Computed values

Q: What does HSEsol give for zinc-blende PbTe (F-43m, #216)?
A: The energy of formation is -0.2 eV/atom.
Measurements on PbTe (Fm-3m) find a formation enthalpy of -70.6 kJ/mol (at 298 K).

Task: estimate the r2SCAN, against HSE06's band edges result for Co on Si's site in Mg2GeSiN4 (Pmn21).
Answer: defect's donor level, below the conduction-band bottom 2.83 eV, defect's acceptor level, above the valence-band top 1.74 eV and defect's deepest level, from the nearer band edge 1.74 eV

Task: estimate the the study of a defect in DD-RSH-CAM (with r2SCAN+rVV10's lattice and size correction) result for an interstitial palladium atom (Pd_i) in SnBrCl (Pnma, #62).
Answer: defect's donor level by DD-RSH-CAM, below the conduction-band bottom 1.97 eV, defect's acceptor level by DD-RSH-CAM, above the valence-band top 2.97 eV and defect's deepest level by DD-RSH-CAM, from the nearer band edge 1.96 eV

Q: What does r2SCAN give for Bi5Ga2O12 (C2/m, #12) (remark: the magnetic order is undecided)?
A: The largest atomic moment is 0.09 μB, the magnetisation is 0.04 T, the size of the spin polarisation at Fermi level is 70 % and the lead of parallel spins over the best other order is 1 meV per magnetic atom.

Task: estimate the r2SCAN result for B33 HfPt.
Answer: density 16.63 g/cm³, energy above competing phases -139 meV/atom, cohesive energy 7.24 eV/atom and states at Fermi level 0.40 per eV per atom

Q: What does r2SCAN+rVV10, against HSE06's band edges give for Mn on Ga's site in Ga2Te3 (Cc)?
A: The defect's acceptor level, above the valence-band top is 0.07 eV and the defect's deepest level, from the nearer band edge is 0.07 eV.

Q: What does r2SCAN give for the (11-1) surface plane of Zn2Sn2AsP3 (C2, #5)?
A: The surface energy is 0.8 J/m2.

Task: estimate the r2SCAN+rVV10 result for the (230) surface plane of Mg2GaSbN4 (Pmn21, #31).
Answer: surface energy 1.6 J/m2

Q: What does r2SCAN+rVV10 give for the (001) surface of Ba2GeAs2 (P21/c)?
A: The surface energy is 0.6 J/m2.

Task: estimate the r2SCAN+rVV10 result for the (12-1) surface of C6H6O8N4F4 (P21/c).
Answer: surface energy 0.2 J/m2

Q: What does r2SCAN give for Mg2Sn3O8 (P63mc)?
A: The density is 5.62 g/cm³, the energy above competing phases is 67 meV/atom and the cohesive energy is 4.88 eV/atom.

Task: estimate the r2SCAN0 result for Sr3CaO4 (Pm-3m, #221).
Answer: volume 16 Å³/atom